DFT results

Calculations on MoReTe4 (P-6m2) with PBEsol+SOC yield a computed band gap of 0.00 eV.
With HSE, we obtain for Mo3CAs (Cmcm) (+1.5% biaxial strain in the (001) plane, other dimensions held) a computed band gap of 0.00 eV.
As measured, unstrained GeO2 (rutile, P42/mnm) has a band gap of 4.6 eV (single crystal, spectroscopic ellipsometry). With HSE, we obtain for monoclinic GeO₂ (C2/m, No. 12) (uniaxially strained by -0.5% along [001]) a computed band gap of 5.61 eV.
Calculations on HF (Fm-3m) (at 1.5 GPa) with HSE yield a computed band gap of 5.15 eV.